Computed values

tungsten trioxide (space group R3c) by r²SCAN+rVV10 => volume 12.9 Å³/atom; vs experimental value: WO3 (P21/c): volume = 13.24 Å³/atom (diffraction)
Cs₂In₃ (space group I4/mmm) by r²SCAN => volume 40.7 Å³/atom; vs experimental value: Cs2In3 (I-4m2): volume = 39.42 Å³/atom (diffraction)